According to MACE-MPA-0 (machine-learned potential), GaAlSb2 (P3m1) (+2% biaxial strain in the (11-20) plane) (remark: without LO-TO splitting) has a highest zone-center phonon frequency of 269 cm⁻¹. According to GGA-PBE, hexagonal ZnGa (P-6m2) (remark: doubtful: it relaxed to a cell whose proportions differ from the given one's by over 8%) has a theoretical band gap of 0.00 eV. According to GGA-PBE, orthorhombic ordered Zr0.5Ti0.5Si (Pmn21) (under biaxial strain of +1% in the (010) plane) has a volume of 16.5 Å³ per atom. At the WC level, hexagonal AgCo (P-6m2) shows a net magnetic moment of 0.84 μB per atom. According to r2SCAN+D3(BJ), orthorhombic W3NbSe8 (Pmm2) (-2% uniaxial deformation along [100]) has a density of states within about 0.4 eV of the Fermi level of 0.245 states/eV per atom, an energy relative to the unstrained cell of 5.070 meV/atom and a uniaxial stress, positive in tension of -3.942 GPa. At the GGA-PBE level, monoclinic Zr6CN5 (C2/m) (under biaxial strain of +1.5% in the (010) plane) shows a theoretical band gap of 0.00 eV. According to PBE+D3(BJ), rhombohedral BiNa2SbO6 (R3) has a mean electron effective mass of 0.42 electron masses. According to r²SCAN, orthorhombic ordered Hf0.75Zr0.25O2 (Amm2) (at the lattice parameters of Hf3TiO8) has a mean distance to the nearest neighbour of 2.044 Å and a mean distance from the Zr site to its 4 nearest neighbours of 2.058 Å. According to GGA-PBE, trigonal Si6GeC5 (P31m) (+3% uniaxial deformation along [11-20]) has a volume of 12.2 Å³ per atom. At the mBJ level, ScNiAs (F-43m) shows a mean electron effective mass of 1.08 electron masses. According to HSE06@PBE, InGaPAs (P3m1) has a theoretical band gap of 0.83 eV. At the optB88-vdW level, ZnSiSe3 (Cm) (at 0.5 GPa) shows a theoretical smallest direct gap of 0.390 eV. According to GW (G0W0 from PBE), wurtzite GaN (P63mc) (at 12 GPa) has a theoretical band gap of 3.39 eV. When GaN (P63mc) at ambient pressure is measured, the band gap is 3.34 eV. According to r²SCAN, stannite SnHgCu2Se4 (I-42m) (+4.5% uniaxial deformation along [001]) has a mean transverse strain of -1.741 %. At the EAM (force field) level, monoclinic Al2CuAg (P2/m) (under biaxial strain of +2.4% in the (001) plane) (remark: doubtful: it relaxed to a cell whose proportions differ from the given one's by over 8%) shows a lowest optical phonon at the zone centre (negative if imaginary) of 86.50 cm⁻¹. At the GGA-PBE level, hexagonal Al3Hf3C5 (P63/mmc) (under biaxial strain of +1% in the (0001) plane) shows a volume of 12.2 Å³ per atom.